ordered VS0.5Te1.5 [P-3m1, trigonal], on the lattice of Mo2STe3 by DFT-PBEsol -> N(E) within ~0.4 eV of E_F 0.638 states/eV per atom, DOS spin polarization near E_F -16.47 %, largest on-site spin moment 0.997 Bohr magnetons
NbMoTe4 [P-6m2], +1.2% biaxial strain in the (0001) plane by rev-vdW-DF2 -> average volume per atom 26.3 A^3/atom
lithium niobate-type TiFeO3, at 5 GPa by DFT-r2SCAN -> calculated E_g 0.00 eV
paraelectric hexagonal YMnO3 by DFT-PBEsol -> calculated E_g 0.00 eV [experiment: YMnO3 (P63cm): optical gap 1.35 eV (powder, absorption edge)]
BiTaO4 [Cmc21], +1.5% uniaxial strain along [100] by DFT-PBE -> maximum first-shell bond length around oxygen 2.414 angstrom, mean transverse strain ε_trans -0.605 %
Ta2MoZn [Fm-3m] by DFT-PBE -> frequency of the lowest Γ-point optical mode (negative values denote imaginary frequencies) 113.1 cm-1
hexagonal diamond Si [P63/mmc, hexagonal], +1% uniaxial strain along [1-100], other dimensions held by DFT-PBEsol (remark: without LO-TO splitting) -> highest phonon wavenumber at q = 0 (without LO–TO splitting) 499 cm-1 [experiment: unstrained Si (4-layer polytype, P63/mmc): highest zone-centre phonon 516 cm⁻¹ (powder, Raman at room temperature)]
Hf1 N3 Nb1 Zr1 [P-3m1, trigonal], P-3m1 order with 0% unlike pairs by optB86b-vdW -> N(E) within ~0.4 eV of E_F 0.399 states/eV per atom
Al1 Fe2 W1 [Fm-3m, cubic] by AM05 (remark: not the ground state) -> N(E) within ~0.2 eV of E_F 0.846 states/eV per atom, average v_F 1.839 10⁵ m/s, DOS spin polarization near E_F 84.98 %, largest on-site spin moment 0.511 Bohr magnetons
Bi1 In1 La1 [I41md, tetragonal] by revPBE -> N(E) within ~0.2 eV of E_F 0.541 states/eV per atom
wurtzite ZnO [P63mc, hexagonal] by DFT-PBE -> average volume per atom 12.4 A^3/atom [experiment: volume 11.90 Å³/atom (298 K, diffraction)]
CdPbBi2 [P-4m2] by PET-MAD-S 1.6 (machine-learned potential) (remark: doubtful: it relaxed to a cell whose proportions differ from the given one's by over 8%) -> bulk modulus B_0 34 GPa